Simulation summary

* CrB-type NbB [Cmcm], (100) surface, 9.8 Å film: SCAN+rVV10 theoretical energy band gap 0.00 eV; vs lab value: bulk NbB (Cmcm): band gap 0 eV (a metal, no gap)